Simulation summary

La3Bi5O12 in P-1 by r2SCANh -> calculated band gap 2.9 eV
rhombohedral Sc4Hf3Zr2C6N2HF in #166 by r2SCAN -> formation enthalpy -1.4 eV per atom
cubic NiAg27Al4 in #221 by r2SCAN -> calculated band gap 0.0 eV
trigonal CsGa(SO4)2 in #147 by r2SCAN+rVV10 -> formation enthalpy -1.8 eV per atom
monoclinic ordered GeSe0.8S0.2 in #12 by r2SCAN -> elastic shear modulus 49 GPa, Young's modulus 117 GPa
B2 ruthenium aluminide by r2SCAN -> resistivity ρ at 300 K 7 μΩ·cm [measured: resistivity 14.3 μΩ cm (polycrystal, 300 K, van der Pauw)]
(311)-oriented cubic ZrCu4Ag surface in #216 by RPBE -> carbon adsorption energy calculated with the RPBE functional 2.26 eV, oxygen adsorption energy calculated with the RPBE functional -1.63 eV, RPBE adsorption energy of C relative to that of O 3.89 eV
monoclinic Cs3Bi2Ta3O12 in #12 by r2SCAN+rVV10 -> V/N 20 Å³ per atom
(0001)-oriented trigonal LiRu3 surface in #164 by r2SCAN -> E_vac − EF 3.7 eV
tetragonal Cu2TiF6 in #136 by r2SCAN -> formation enthalpy -2.5 eV per atom
Mg4Ni3Pt9 in Pm-3m by r2SCAN (remark: the magnetic order is undecided) -> magnetization M 0.2 μB per atom
Cs3KAu4 in P4/mmm by r2SCAN+rVV10 -> crystal density 7.34 g/cm^3, atomisation energy per atom 2.61 eV per atom
tetragonal Pt6Si in #123 by r2SCAN+rVV10 -> magnetization M 0.0 μB per atom
orthorhombic Co3As2O6 in #55 by r2SCAN+U -> V/N 16 Å³ per atom
Ti2Ni4Pd5Zn in P4/mmm, neutral Ti vacancy by r2SCAN -> change in total cell magnetization due to one vacancy 2.68 Bohr magnetons
orthorhombic ordered Mg0.5Cd0.5As2 in #22 by G0W0 from r2SCAN (with r2SCAN's spin-orbit coupling added) -> calculated smallest direct gap from G0W0 with spin-orbit coupling 1.63 eV, smallest vertical gap minus band gap by single-shot GW including spin-orbit effects 0.02 eV
(100)-oriented cubic PTO surface by band alignment in G0W0 (on r2SCAN's bands) (remark: the crystal distorts in a learned potential) -> G0W0 ionization potential 6.12 eV [measured: PbTiO3 (P4mm): ionisation energy 6.9 eV (valence band maximum relative to vacuum)]
hexagonal Mn2GeC in #194 by r2SCAN -> maximum local moment m_max 2.10 Bohr magnetons, spontaneous magnetization 0.00 T, absolute value of the spin polarization at EF 0.00 %, energy by which FM order is favored over the best competing order -62 meV per magnetic atom
(01-13)-oriented trigonal Hf2Ru5Ga2 surface in #156 by r2SCAN -> surface energy 2.2 J m⁻²
sinoite (disilicon dinitride oxide), (110) surface plane by r2SCAN -> VBM depth below vacuum 6.9 eV
rhombohedral AlRhF6 in #155 by r2SCAN -> magnetization M 0.0 μB per atom
(0001)-oriented hexagonal TiPd3 surface in #194 by r2SCAN -> surface energy 1.6 J m⁻²
(311)-oriented orthorhombic Ni4B3 surface in #62, no spin by r2SCAN -> E_vac − EF 5.0 eV
(103)-oriented tetragonal TiNbAl surface in #107 by PBEsol -> surface energy 2.0 J m⁻²
orthorhombic BeSiN2 (beryllium silicon nitride) in #19 by r2SCAN -> crystal density 3.13 g/cm^3, energy relative to the most stable decomposition products 38 meV atom⁻¹, atomisation energy per atom 5.87 eV per atom [measured: BeSiN2 (wurtzite, P63mc): density 3.12 g/cm³ (pycnometric)]
(001)-oriented tetragonal ordered Sn0.1Ge0.4Si0.5 surface in #82 by r2SCAN (remark: may be polar) -> surface energy 1.3 J m⁻²
monoclinic ordered MgSn0.5Si0.5P2 in #7 by HSE06 -> calculated Eg^dir 2.37 eV, calculated band-gap energy (incl. SOC) 2.36 eV
MgCd8TeS8 in P-31m, (10-11) surface by r2SCAN -> surface energy 0.4 J m⁻²
rhombohedral CaTiO3 (calcium titanium oxide) in #161 by HSE06 -> V/N 11 Å³ per atom [measured: CaTiO3 (Pnma): volume 11.17 Å³/atom (298 K, diffraction)]
FeV3N4 in P-6m2 by r2SCAN -> maximum local moment m_max 2.52 Bohr magnetons, spontaneous magnetization 0.00 T, absolute value of the spin polarization at EF 0.00 %, energy by which FM order is favored over the best competing order -10 meV per magnetic atom
trigonal Ba4Sc14Zr7C14 in #147 by r2SCAN -> formation enthalpy -0.6 eV per atom
CuAl2-type diiron boride by r2SCAN -> crystal density 7.41 g/cm^3, energy relative to the most stable decomposition products -28 meV atom⁻¹, atomisation energy per atom 5.41 eV per atom, electronic density of states at the Fermi level N(EF) 0.51 per eV per atom [measured: density 7.43 g/cm³]